DFT results

When Ba₂P₂Pd (Immm, orthorhombic) is calculated with r²SCAN, the density is 5.71 g/cm³, the energy above competing phases is 49 meV/atom, the cohesive energy is 4.10 eV/atom and the states at Fermi level is 0.13 per eV per atom.
When trigonal caesium antimony chloride (P3̄m1, trigonal) is calculated with HSE, the calculated least direct gap is 3.00 eV. As measured, Cs3Sb2Cl9 (orthorhombic beta phase, Pnma) has an optical gap of 2.86 eV (UV-vis absorption).
When RbBiF6 (P43) is calculated with r²SCAN, the calculated least direct gap is 4.02 eV and the calculated band gap with spin-orbit coupling is 3.99 eV.
When KAg2BS3 (P2/c) (gap: HSE06, wavelength: 589, thickness: 500) is calculated with an independent-particle absorption spectrum (r2SCAN+rVV10, shifted to HSE06's gap), the calculated height of the onset of absorption above the band gap is 0.42 eV, the spread of the onset of absorption between polarisations is 0.40 eV, the absorption coefficient at 589 nm is 0.00 per μm, the limiting solar efficiency of a film 500 nm thick is 4.1 %, the refractive index at 589 nm is 2.45 and the birefringence at 589 nm is 0.203.
We ran r2SCAN+U on CFe₂O₉Sr₄ (Fmm2, orthorhombic) and found that its largest atomic moment is 3.77 μB, its magnetisation is 0.00 T and its lead of parallel spins over the best other order is -202 meV per magnetic atom.
When CaIn2S4 (R-3m) is calculated with DD-r2SCANH with spin-orbit coupling, the calculated band gap is 2.13 eV. In the lab, CaIn2S4 (Fd-3m) shows an optical gap of 2.03 eV (powder, direct, hydrothermal microspheres, UV-Vis DRS Tauc plot).
We ran r²SCAN on CaO₆Pb₂Te (P2₁/c, monoclinic) and found that its volume is 14.2 Å³ per atom.
We ran r2SCAN+U on cobalt hydroxide phosphate (Co₂(PO₄)(OH)) (Cc, monoclinic) and found that its volume is 10.5 Å³ per atom.